DFT results

[LAK] zinc-blende beryllium telluride, -1.6% biaxial strain in the (001) plane: calculated smallest direct gap = 3.980 eV [experimental value: unstrained BeTe (zinc blende, F-43m): smallest direct gap = 4.1 eV (300 K, optical reflection)]
[r2SCAN] cubic elemental potassium in No. 229, +2% uniaxial strain along [110]: volume = 76.6 Å³/atom [experimental value: unstrained K (Im-3m): volume = 75.62 Å³/atom (diffraction)]